Task: estimate the LDA result for TaMoS₄ (No. 187) (+1.5% biaxial strain in the (0001) plane).
Answer: volume 17.9 Å³ per atom

Q: What does PBE give for Ag3SI (Pm-3m)?
A: The volume is 24.9 Å³ per atom.
In experiments on Ag3SI (Pm-3m), the volume is 23.39 Å³/atom (diffraction).

Q: What does r2SCAN+rVV10 give for NbRuSi (No. 216)?
A: The volume is 16.9 Å³ per atom.

Q: What does PBEsol give for Ga3P2As (P-3m1)?
A: The volume is 17.2 Å³ per atom.

Q: What does PBE give for Na₄MgAu (No. 97) (-1.5% biaxial strain in the (110) plane)?
A: The volume is 28.6 Å³ per atom.

Task: estimate the PET-OMat-S (machine-learned potential) result for RhCo (No. 65).
Answer: volume 13.1 Å³ per atom

Q: What does r2SCAN give for ErS (No. 225) (remark: not the ground state)?
A: The volume is 21.0 Å³ per atom.
As measured, ErS (Fm-3m) has a volume of 20.15 Å³/atom (diffraction).

Task: estimate the MACE-MPA-0+D3(BJ) (machine-learned potential) result for Lu2In2AlGaN6 (Pm).
Answer: volume 11.4 Å³ per atom